{"compound": "ordered Si0.5Sn0.5", "space_group": "P6_3mc", "system": "+1% strain applied along the [1-100] axis", "method": "PET-MAD-S 1.6 (machine-learned potential)", "remark": "without LO-TO splitting", "highest phonon wavenumber at q = 0 (without LO–TO splitting) [cm⁻¹]": 339}
{"compound": "Zr2V2WMo intermetallic", "space_group": "C2/m", "method": "PBE", "mean atomic volume [Å^3/atom]": 17.5}
{"compound": "titanium zirconium molybdenum silicide Ti2ZrMoSi4", "space_group": "Pm", "method": "MACE-MPA-0 (machine-learned potential)", "E_form [eV atom⁻¹]": -0.68}
{"compound": "Nb3CN2", "space_group": "Pmmm", "method": "PBEsol", "remark": "doubtful: it includes the strain energy of another functional's geometry", "E_form [eV atom⁻¹]": -1.16}
{"compound": "rutile O2Ta", "method": "PBE", "crystallographic density D_x [g/cm3]": 9.825, "average distance from each atom to its closest neighbor [Å]": 2.024, "a-axis length [Å]": 5.000, "unit cell dimension c [Å]": 2.879, "⟨d_NN⟩ (Ta site, 6-fold coordination) [Å]": 2.066, "experiment": "density = 10 g/cm³ (tetragonal, 298 K), a = 4.709, c = 3.065 Å (tetragonal)"}
{"compound": "La4O4SSe", "space_group": "P2/m", "method": "SevenNet-0 (machine-learned potential)", "modulus of rigidity (Hill average) [GPa]": 41.95, "isotropic Young's modulus in the Voigt–Reuss–Hill (VRH) scheme [GPa]": 108.7, "Voigt-Reuss-Hill Poisson ratio ν_VRH": 0.295, "longitudinal acoustic velocity (polycrystalline average) [km s⁻¹]": 4.929, "transverse sound velocity v_t of the polycrystalline aggregate [km s⁻¹]": 2.657, "Debye temperature Θ_D from the average sound velocity [K]": 323.1}
{"compound": "LaZn5 intermetallic", "space_group": "P6/mmm", "method": "PBEsol", "E_form [eV atom⁻¹]": -0.31, "experiment": "formation enthalpy = -188.4 kJ/mol (powder, 298 K, solution calorimetry in liquid tin)"}
{"compound": "CaHgCl4", "system": "sheet", "method": "PBEsol", "average distance from each atom to its closest neighbor [Å]": 2.693, "thickness between the outermost atoms [Å]": 2.923, "a-axis length [Å]": 3.978, "cell length b [Å]": 6.793, "⟨d_NN⟩ (Hg site, 6-fold coordination) [Å]": 2.687}
{"compound": "AgPd6AuSn4 intermetallic", "space_group": "C2/m", "system": "biaxially strained by +2% in the (001) plane, cell otherwise fixed", "method": "PBEsol", "average distance from each atom to its closest neighbor [Å]": 2.742, "min. Ag–1NN distance [Å]": 2.861, "first-shell Ag bond distance (max.) [Å]": 3.149}
{"compound": "hafnium zirconium carbide Hf2ZrC3", "space_group": "C2/m", "method": "LDA", "remark": "doubtful: it includes the strain energy of another functional's geometry", "relative energy E_rel (reference: P2/m ordering) [meV/atom]": -0.358}
{"compound": "BrCsI5RbSi", "space_group": "Imm2", "method": "PBE", "theoretical minimum direct energy gap [eV]": 0.315}
{"compound": "TiSSe", "space_group": "P3m1", "method": "LDA", "minimum optical phonon frequency ω_min at the Γ point (imaginary modes negative) [cm⁻¹]": 143.0}
{"compound": "Al2Ir intermetallic", "space_group": "P4/mmm", "method": "PBE", "electronic density of states near the Fermi level (within about 0.2 eV) [states/eV per atom]": 0.330}
{"compound": "GeSe6Sn2", "space_group": "P-31m", "system": "biaxial ε_∥ = -1.2%, (0001) plane", "method": "r2SCAN+D3(BJ)", "remark": "without LO-TO splitting", "highest phonon wavenumber at q = 0 (without LO–TO splitting) [cm⁻¹]": 276}
{"compound": "Ge4Pb2SiSn", "space_group": "Amm2", "method": "PBEsol", "remark": "doubtful: the average over energy may be far from the value at the Fermi level itself, and can even change the other way", "electronic density of states near the Fermi level (within about 0.2 eV) [states/eV per atom]": 0.103}
{"compound": "cadmium beryllium telluride CdBe3Te4", "space_group": "P-43m", "method": "PBEsol", "crystallographic density D_x [g/cm3]": 5.406, "average distance from each atom to its closest neighbor [Å]": 2.505, "a-axis length [Å]": 5.844, "⟨d_NN⟩ (Be site, 4-fold coordination) [Å]": 2.474}
{"compound": "GeN4Si2", "space_group": "Cc", "system": "-0.5% strain applied along the [010] axis", "method": "PBE", "remark": "doubtful", "orientationally averaged effective hole mass (harmonic average) [mₑ]": 1.450}
{"compound": "zirconium nitride ZrN", "space_group": "P6_3/mmc", "system": "biaxial ε_∥ = -1.5%, (0001) plane", "method": "WC", "electronic density of states near the Fermi level (within about 0.2 eV) [states/eV per atom]": 0.280, "strain energy per atom [meV/atom]": 9.969, "mean in-plane stress σ_∥ (positive = tensile) [GPa]": -8.977}
{"compound": "PdSe", "space_group": "P63mc", "method": "SCAN", "remark": "doubtful: it includes the strain energy of another functional's geometry", "E_form [eV atom⁻¹]": -0.11}
{"compound": "B1 OZn", "method": "HSE06", "theoretical VBM–CBM gap [eV]": 2.71, "experiment": "OZn (phase not stated): band gap = 3.37 eV (bulk literature value)"}
{"compound": "ilmenite-type MnO3Sn", "space_group": "R-3", "system": "under an applied pressure of 3 GPa", "method": "PBE0", "largest atomic spin magnetic moment [Bohr magnetons]": 4.569}
{"compound": "NiAs-type PtSn", "space_group": "P63/mmc", "method": "PBE", "minimum optical phonon frequency ω_min at the Γ point (imaginary modes negative) [cm⁻¹]": 69.90}
{"compound": "ordered Sn0.5Ge0.25Si0.25", "space_group": "P-4m2", "method": "PBEsol", "remark": "doubtful", "modulus of rigidity (Hill average) [GPa]": 29.99, "isotropic Young's modulus in the Voigt–Reuss–Hill (VRH) scheme [GPa]": 76.60, "elastic stiffness coefficient c11 [GPa]": 102.5, "elastic stiffness coefficient c12 [GPa]": 26.03, "elastic stiffness coefficient c13 [GPa]": 43.21, "elastic stiffness coefficient c33 [GPa]": 86.13}
{"compound": "molybdenum telluride MoTe2", "system": "freestanding sheet, -1% in-plane biaxial strain", "method": "r²SCAN", "strain energy per atom [meV/atom]": 2.865, "mean in-plane stress (σ_xx + σ_yy)/2 (negative in compression) [N/m]": -1.130}
{"compound": "niobium manganese boride NbMnB2", "space_group": "Amm2", "system": "alternating spin-up and spin-down (001) planes", "method": "PBE", "mean atomic volume [Å^3/atom]": 10.1}
{"compound": "AlAsBN", "space_group": "R3m", "method": "PBE", "remark": "doubtful: it includes the strain energy of another functional's geometry", "E_form [eV atom⁻¹]": -0.53}
{"compound": "Al4AsN3", "space_group": "P-43m", "method": "LDA", "remark": "without LO-TO splitting", "highest phonon wavenumber at q = 0 (without LO–TO splitting) [cm⁻¹]": 586}
{"compound": "vanadium zirconium selenide VZrSe4", "space_group": "P-6m2", "method": "rev-vdW-DF2", "E_form [eV atom⁻¹]": -0.91}
{"compound": "Cu2FeGeS4", "space_group": "I-42m", "system": "-0.8% strain applied along the [001] axis", "method": "PBE", "remark": "not the ground state", "a-axis length [Å]": 5.348, "unit cell dimension c [Å]": 10.48, "crystallographic density D_x [g/cm3]": 4.251, "average distance from each atom to its closest neighbor [Å]": 2.298, "min. Fe–1NN distance [Å]": 2.301, "first-shell Fe bond distance (max.) [Å]": 2.301, "experiment": "unstrained Cu2FeGeS4 (tetragonal, I-42m): a = 5.325 Å, density = 4.25 g/cm³ (experimental density)"}
{"compound": "AlAsInP", "space_group": "Pm", "system": "+1.5% strain applied along the [010] axis", "method": "HSE06@PBE", "theoretical VBM–CBM gap [eV]": 1.71}
{"compound": "lutetium cobalt germanide LuCo4Ge2", "space_group": "P4_2/mnm", "method": "PBE", "a-axis length [Å]": 7.195, "unit cell dimension c [Å]": 3.686, "experiment": "a = 7.199, c = 3.735 Å (ZrFe4Si2 type)"}
{"compound": "NiMgZn2 intermetallic", "space_group": "P4/mmm", "method": "PBE", "remark": "without LO-TO splitting", "highest phonon wavenumber at q = 0 (without LO–TO splitting) [cm⁻¹]": 239}